DFT results

At the PBE0@PBE level, Zn4Te3Se in P-43m, no. 215 shows a calculated band gap of 2.7 eV.
According to r²SCAN, rock-salt magnesium monosulfide in Fm-3m, no. 225 has a calculated band gap of 3.5 eV.
When ZnS (sphalerite, F-43m) at ambient pressure is measured, the band gap is 3.6 eV. At the GW (G0W0@PBEsol) level, zinc-blende ZnS in F-43m (at 12 GPa) shows a calculated band gap of 3.9 eV.
Experiment gives GaN (P63mc) a band gap of 3.4 eV (wurtzite, optical). At the RPBE level, GaN (gallium mononitride) shows a calculated band gap of 1.6 eV.